First-principles data

compound	space group	case	theory	remark	result	experimental value
trigonal C2Hf3In2Zr	P-3m1	P-3m1 order with 0% unlike pairs	PET-OMat-S (machine-learned potential)	-	heat of formation -0.74 eV atom⁻¹	-
triclinic AsF4	P1	-	rev-vdW-DF2	doubtful	direction-averaged hole mass m_h (harmonic mean) 4.327 m0	-
LuOs2Ge2	I4/mmm	-	DFT (PBEsol)	without LO-TO splitting	highest Γ-point phonon frequency 295 cm^-1	-
monoclinic Ge3Pt4SiZr4	Pm	-	AM05	-	mean density of states in a window of roughly ±0.4 eV centred on E_F 0.297 states/eV per atom	-
C13H9NSe	P212121	at 2 GPa	DFT-LDA	-	calculated lowest direct band-gap energy E_dir 2.165 eV	-
KBa2O6Br	R-3	on the lattice of KBa2O6I	HSE06 hybrid DFT	-	absorption edge at α = 10 μm⁻¹ 4.907 eV; power reflection coefficient at 589 nm 8.756 %; refractive index n (λ = 589 nm) 1.841; k (589 nm) 0.000; refractive index n (λ = 193 nm) 2.106; k (193 nm) 0.008	-
trigonal CoO6PbRu	P312	-	PET-OMat-S (machine-learned potential)	-	elastic constant C44 42.50 GPa; Poisson's ratio ν_H in the Hill approximation 0.241; longitudinal sound velocity v_l (polycrystalline) 4.479 km s⁻¹; transverse wave speed c_T in a polycrystalline solid 2.616 km s⁻¹; Debye characteristic temperature from elastic data 371.9 K	-
rhombohedral BaO6SbScSr	R3	-	DFT-LDA	-	calculated lowest direct band-gap energy E_dir 3.721 eV	-
CsCl-type GaRu	-	-0.75% biaxial strain in the (001) plane	TM	-	mean density of states in a window of roughly ±0.2 eV centred on E_F 0.862 states/eV per atom; mean magnitude of the group velocity on the Fermi surface 4.931 10⁵ m/s; elastic strain energy 1.897 meV/atom; half-trace of the in-plane stress tensor (compression negative) -2.995 GPa	-
tetragonal NbPdTa	P4/nmm	-4.5% biaxial strain in the (001) plane, other dimensions held	r2SCAN meta-GGA	-	mean density of states in a window of roughly ±0.2 eV centred on E_F 0.635 states/eV per atom; elastic strain energy 111.1 meV/atom; half-trace of the in-plane stress tensor (compression negative) -25.83 GPa	-
monoclinic AlGa2P3	Cm	at 1 GPa	DFT (PBEsol)	-	atomic volume 20.0 Å^3/atom	-
triclinic C10H6Br2AgI4N2	P-1	-	r2SCAN+D3(BJ)	-	atomic volume 18.3 Å^3/atom	-
Co6BSn2	P-62m	-	PET-OMat-S (machine-learned potential)	-	VRH shear modulus G 40.23 GPa; E_VRH 110.4 GPa; elastic constant C11 192.1 GPa; elastic constant C12 144.0 GPa; elastic constant C13 105.8 GPa; elastic constant C33 201.2 GPa	-
cubic Cu5O8	F-43m	-	optB88-vdW	-	mean density of states in a window of roughly ±0.4 eV centred on E_F 0.762 states/eV per atom; spin polarization around the Fermi energy 44.00 %; highest spin magnetic moment among all atomic sites 0.505 μB	-
PdNiInSn	P4mm	-2.4% uniaxial strain along [001]	vdW-DF2	-	atomic volume 21.1 Å^3/atom	-
orthorhombic As5In6P	C222	-	SOGGA11	-	min. optical phonon freq. at Γ (imag. as negative) 22.96 cm^-1	-
hexagonal B2Fe	P6/mmm	-	DFT (PBEsol)	-	atomic volume 7.1 Å^3/atom	volume 8.12 Å³/atom (diffraction)
In3P2As	I4/mmm	-	r2SCAN meta-GGA	-	atomic volume 21.5 Å^3/atom	-
wurtzite BP	-	+4.5% shear strain between [1-100] and [11-20]	DFT-LDA	-	conduction-band effective mass 0.32 m0	unstrained BP (zincblende, F-43m): electron mass 0.67 m_e (300 K)
trigonal CaGe2ScZn2	P-3m1	-	MACE-MPA-0 (machine-learned potential)	-	K_0 62 GPa	-
orthorhombic BiNbO4	Cmc21	+2% uniaxial strain along [100]	HSE06 hybrid DFT	-	a-axis length 3.970 Å; lattice constant b 15.03 Å; c-axis length 5.608 Å; density 7.261 g/cm^3; avg. NN distance r_NN 2.001 Å; shortest Bi nearest-neighbour distance 2.229 Å	unstrained BiNbO4 (phase not stated): density 7.297 g/cm³ (from XRD lattice parameters)
Sc6Ru3Pd2	Immm	-	DFT (PBEsol)	-	atomic volume 17.6 Å^3/atom	-
InGa2	I4/mmm	+3% biaxial strain in the (001) plane, other dimensions held	PET-OMat-S (machine-learned potential)	-	elastic strain energy 11.14 meV/atom; half-trace of the in-plane stress tensor (compression negative) 2.455 GPa	-
N	C2/m	at 1.5 GPa	rev-vdW-DF2	doubtful	direction-averaged hole mass m_h (harmonic mean) 4.181 m0	-
Rh7Li	Fm-3m	-	HSE06 hybrid DFT	-	heat of formation -0.10 eV atom⁻¹	-
cubic Co4CuTa	F-43m	-	PET-OMat-S (machine-learned potential)	-	K_0 191 GPa	-
Al5Sc3	Cmmm	-	DFT (PBEsol)	-	K_0 84 GPa	-
tetragonal CoW8	I4/mmm	-	r2SCAN meta-GGA	doubtful: two programs disagree under PBEsol	mean density of states in a window of roughly ±0.2 eV centred on E_F 0.623 states/eV per atom; highest spin magnetic moment among all atomic sites 1.908 μB	-
rhombohedral CoCu	R-3m	-	DFT (PBEsol)	-	heat of formation 0.14 eV atom⁻¹	-
orthorhombic AlHf2	Cmcm	-	DFT (PBEsol)	-	K_0 113 GPa	-
orthorhombic AlMg2N4Sb	Pmn21	+1.5% uniaxial strain along [001]	HSE06 hybrid DFT	-	calculated lowest direct band-gap energy E_dir 3.080 eV; direction-averaged hole mass m_h (harmonic mean) 1.266 m0; elastic strain energy 1.865 meV/atom; σ (uniaxial, tension positive) 3.375 GPa	-
tetragonal CrCu2NZn	P4/mmm	-4.5% biaxial strain in the (001) plane	DFT (PBEsol)	-	magnetic moment per atom 0.23 μB per atom	-